We ran LC-ωPBE on monoclinic Ba2LaNbO6 in C2/m and found that its lowest ω_opt(Γ) (< 0 if imaginary) is 61.07 cm⁻¹.
We ran LAK on Sn2GeSi in C2 (+1.2% uniaxial strain along [100]) and found that its E_strain is 1.260 meV per atom and its uniaxial normal stress (compression negative) is 1.141 GPa.
We ran r2SCAN50 on SiGe3 in R3m (-3% biaxial strain in the (0001) plane) and found that its volume is 20.4 Å3/atom.
We ran DFT (r2SCAN) on orthorhombic Sc2CoNi5B4 in Cmmm and found that its density of states within about 0.4 eV of the Fermi energy is 0.466 states/eV per atom and its maximum zone-centre phonon frequency ω_max of the modelled cell is 695.3 cm⁻¹.
When δ-gallium selenide (-1% uniaxial deformation along [1-100]) is calculated with rVV10, the volume is 25.6 Å3/atom. Experimentally, unstrained GaSe (P63mc) has a volume of 24.41 Å³/atom (diffraction).
We ran DFT (PBEsol) on Sn4GePb3 in Pmm2 and found that its theoretical energy gap is 0.00 eV.
We ran DFT (PBEsol) on BaPd2Sn2 in C2/m (+1.6% uniaxial strain along [100]) and found that its density of states within about 0.2 eV of the Fermi energy is 0.547 states/eV per atom, its E_strain is 0.832 meV per atom and its uniaxial normal stress (compression negative) is 0.780 GPa.
We ran WC on Ta4Nb4MnFe in Cmmm (+2.4% uniaxial strain along [010]) and found that its density of states within about 0.2 eV of the Fermi energy is 0.785 states/eV per atom.
When Re2GaC in P63/mmc is calculated with PET-OMat-S (machine-learned potential), the lowest ω_opt(Γ) (< 0 if imaginary) is 19.14 cm⁻¹.
When SrInN in P4/nmm is calculated with DFT (PBEsol), the volume is 20.3 Å3/atom.
We ran hybrid DFT (HSE06) on trigonal magnesium antimonate (MgSb2O6) in P-31m and found that its lowest ω_opt(Γ) (< 0 if imaginary) is 127.5 cm⁻¹.
We ran DFT (PBEsol) on tetragonal InAl2N3 in I-4m2 (under biaxial strain of -0.5% in the (001) plane) and found that its ε(0) is 10.1.